Ag₂CrO₄ (space group Pnma) by PBE+U → enthalpy of formation -1.14 eV/atom; vs measured: formation enthalpy -731.5 kJ/mol (298 K, Barin's thermochemical tables)
CoSb₃ (space group Im3̄) by HSE06+D3 → elastic modulus C33 237 GPa, elastic modulus C44 64.6 GPa, elastic modulus C66 64.6 GPa
zinc blende CuBr by r2SCAN+rVV10 → incompressibility 53 GPa; vs measured: bulk modulus 36.6 GPa (powder, high-pressure neutron diffraction)
zinc blende ZnS (space group F4̄3m) by r2SCAN meta-GGA → static dielectric constant ε_0 8.4; vs measured: static permittivity 8 (cubic, 298 K)